Cs4RhPtF12 (P-3m1)
functional: DFT (PBE)
ρ: 4.812 g/cm^3
mean nearest-neighbour distance: 2.234 Å
unit cell dimension a: 6.330 Å
cell length c: 10.52 Å
average of the 6 shortest interatomic distances from the Rh site: 1.945 Å

MgO (Fm-3m), +1% biaxial strain in the (001) plane
functional: DFT (PBEsol)
ρ: 3.539 g/cm^3
mean nearest-neighbour distance: 2.092 Å
shortest O–neighbor distance in the first coordination shell: 2.092 Å
d_max from O to its first coordination shell: 2.126 Å
lattice strain Δd/d0 of the (001) planes: -0.596 %
experiment: unstrained MgO (Fm-3m): density = 3.58 g/cm³ (Irtran 5)

vanadium cobalt palladium silicide VCo2PdSi2 (P21/m, no. 11)
functional: DFT (PBEsol)
ρ: 7.677 g/cm^3
mean nearest-neighbour distance: 2.319 Å
unit cell dimension a: 5.861 Å
b-axis lattice constant: 3.555 Å
cell length c: 6.881 Å
conventional-cell β: 90.41 degrees

strontium zirconium niobium oxide Sr2ZrNbO6 (P4/mmm, no. 123)
functional: DFT (PBEsol)
ρ: 5.581 g/cm^3
mean nearest-neighbour distance: 2.193 Å
unit cell dimension a: 4.074 Å
cell length c: 8.164 Å
average of the 6 shortest interatomic distances from the Zr site: 2.053 Å

Pb2MgWO6 (Fm-3m)
functional: r2SCAN meta-GGA
ρ: 9.407 g/cm^3
mean nearest-neighbour distance: 2.119 Å
unit cell dimension a: 7.976 Å
average of the 12 shortest interatomic distances from the Pb site: 2.821 Å
experiment: Pb2MgWO6 (C2221): density = 9190 kg/m³

SnCdPSb (R3m, no. 160)
functional: DFT (PBEsol)
ρ: 5.322 g/cm^3
mean nearest-neighbour distance: 2.623 Å
unit cell dimension a: 4.376 Å
cell length c: 21.67 Å
average of the 4 shortest interatomic distances from the Sn site: 2.702 Å

VSiC2 (Pm, no. 6)
functional: DFT (PBEsol)
ρ: 4.462 g/cm^3
mean nearest-neighbour distance: 1.907 Å
unit cell dimension a: 5.161 Å
b-axis lattice constant: 2.993 Å
cell length c: 12.42 Å
conventional-cell β: 91.52 degrees

lead zirconium oxide PbZrO3 (P4mm, no. 99)
functional: DFT-LDA
ρ: 8.167 g/cm^3
mean nearest-neighbour distance: 2.121 Å
unit cell dimension a: 4.085 Å
cell length c: 4.222 Å
average of the 5 shortest interatomic distances from the Zr site: 2.050 Å
experiment: PbZrO3 (Pbam): density = 8.3 g/cm³

manganese palladium antimonide MnPd2Sb (P4/mmm, no. 123), ordered P4/mmm structure with 67% unlike-atom pairs
functional: DFT (PBE)
ρ: 9.585 g/cm^3
mean nearest-neighbour distance: 2.851 Å

La-Cd-Sn compound La2CdSn (Amm2, no. 38)
functional: DFT (PBE)
ρ: 6.505 g/cm^3
mean nearest-neighbour distance: 3.181 Å
unit cell dimension a: 4.623 Å
b-axis lattice constant: 4.663 Å
cell length c: 12.05 Å
average of the 9 shortest interatomic distances from the Sn site: 3.320 Å

cubic spinel In2ZnO4, -0.5% equibiaxial strain in (001)
functional: DFT (PBE)
ρ: 6.455 g/cm^3
mean nearest-neighbour distance: 2.096 Å
shortest O–neighbor distance in the first coordination shell: 2.052 Å
d_max from O to its first coordination shell: 2.213 Å
lattice strain Δd/d0 of the (001) planes: 0.542 %

lithium gallium oxide LiGaO2 (I41/amd, no. 141)
functional: DFT (PBE)
ρ: 4.996 g/cm^3
mean nearest-neighbour distance: 1.989 Å
unit cell dimension a: 4.087 Å
cell length c: 8.648 Å
average of the 6 shortest interatomic distances from the Ga site: 2.025 Å
experiment: LiGaO2 (orthorhombic, class 2mm, Pna21): density = 4.19 g/cm³

MnP-type FeAs (Pnma, no. 62)
functional: DFT (PBEsol)
remark: not the ground state
ρ: 8.448 g/cm^3
mean nearest-neighbour distance: 2.294 Å
unit cell dimension a: 5.341 Å
b-axis lattice constant: 3.252 Å
cell length c: 5.919 Å
minimum Fe–neighbor distance d_min: 2.294 Å
experiment: density = 7.8 g/cm³, a = 5.44, b = 3.371, c = 6.026 Å (diffraction, on the paper's own axes)

ZrVCl6 (Fm-3m)
functional: DFT (PBEsol)
remark: not the ground state
ρ: 2.571 g/cm^3
mean nearest-neighbour distance: 2.413 Å
unit cell dimension a: 9.715 Å
average of the 6 shortest interatomic distances from the V site: 2.408 Å

lutetium vanadium germanide LuVGe4 (F222, no. 22)
functional: DFT (PBEsol)
ρ: 8.585 g/cm^3
mean nearest-neighbour distance: 2.674 Å
unit cell dimension a: 5.102 Å
b-axis lattice constant: 8.718 Å
cell length c: 8.983 Å
average of the 10 shortest interatomic distances from the Lu site: 2.833 Å

tantalum carbide TaC (R3m, no. 160)
functional: DFT (PBE)
ρ: 11.38 g/cm^3
mean nearest-neighbour distance: 2.085 Å
unit cell dimension a: 3.421 Å
cell length c: 41.67 Å
average of the 4 shortest interatomic distances from the Ta site: 2.091 Å
experiment: TaC (Fm-3m): density = 14.4 g/cm³ (X-ray)